Computed values

compound, space group, case, measured, method, remark, calculated electronic band gap [eV]
Al2BP2As, P3m1, "-1.5% biaxial strain in the (10-10) plane, other dimensions held", -, GW (G0W0@r2SCAN), -, 1.82
tetragonal Al3 N4 Y1, I4̄2m, at the lattice parameters of YGa₃N₄, -, r2SCAN, -, 2.92
rhombohedral Ge1 Mg4 Sn1, R3̄m, -, -, HSE06, -, 0.32
orthorhombic lithium metatitanate (Li₂TiO₃), Imm2, -, -, optB88-vdW, -, 2.65
tetragonal Fe1 In1 Zr2, P4/mmm, -, -, PBEsol+SOC, -, 0.00
trigonal F6 Hg1 Li1 Rb1, P312, at the lattice parameters of KLiHgF₆, -, PBEsol, -, 0.00
AgYAl4, Immm, -, -, rVV10, -, 0.00
rhombohedral Al1 As4 In2 Sc1, R3m, -, -, CAM-B3LYP, -, 3.82
tetragonal Pb1 Te2, I4/mcm, applied [110]–[001] shear of +4.5%, -, TASK, doubtful: so small a gap may close between the k-points, 0.09
CsRb2InCl6, R3, -, -, B3PW91, -, 5.50
Sc3Ru2Al, P4/mmm, -, -, rev-vdW-DF2, -, 0.00
monoclinic Br1 Fr2 I5 Rb4, C2/m, -, -, HSE06, -, 4.65
hexagonal Se1 Ti2, P6₃/mmc, (0001) in-plane biaxial strain of -3.6%, -, HSE06, -, 0.00
monoclinic B8 Nb1 V1, C2/m, P = 12 GPa, -, PBEsol+DMFT, -, 0.00
ScPdCuGe2, I-4m2, -, -, HSE06, -, 0.00
SrSnO3, Imma, +6.75% shear strain between [001] and [100], unstrained SrSnO3 (Pnma): band gap = 4.1 eV, HSE06, -, 3.53
trigonal B2 Ga1 P3, P3m1, -, -, HSE06, -, 0.77
Hg2AtBr3, Cm, -, -, r2SCAN+D3(BJ), -, 2.12
orthorhombic Au1 Ba4 Mg2 Pd1 Sn4, Imm2, -, -, HSE06, -, 0.00
trigonal discandium carbide (Sc₂C), P3̄m1, (0001) in-plane biaxial strain of -1%, -, HSE06, -, 0.00
WRh, Pmma, -, "WRh (phase not stated): band gap = 0 eV (a metal, no gap)", HSE06, -, 0.00
cubic Mo3 V1, Fm3̄m, -, -, LDA, -, 0.00
trigonal Li4 S1 Se3, P3m1, -, -, PBE0, -, 1.97
InGa5Sb6, P3m1, -, -, r2SCAN+SOC, -, 0.00
MgZnO2, R3m, -1.5% biaxial strain in the (0001) plane, "Mg0.5Zn0.5O (alloy): band gap = 4.5 eV (film, metastable solid solution)", PBEsol, -, 1.44
L12 MnNi₃, -, -2% [001] uniaxial strain, "unstrained MnNi3 (ordered fcc, Pm-3m): band gap = 0 eV (metallic, no gap)", TM, -, 0.00
cubic Co1 Mg1 Sb1, F4̄3m, -, -, HSE06, -, 0.00
SiTeI, C2/m, -, -, evGW0@r2SCAN, -, 2.39
Cd2Zn4SOTe4, C2, -, -, HSE06, -, 0.98
monoclinic Br3 Cl1 Cs1 In1 Rb2, Pm, -, -, sX-LDA, -, 3.62
Ti4CN3, Pmmm, -, -, HISS, -, 0.00
monoclinic Cl4 F2 Rb2 Si1, C2/m, -, -, PBEsol, -, 4.40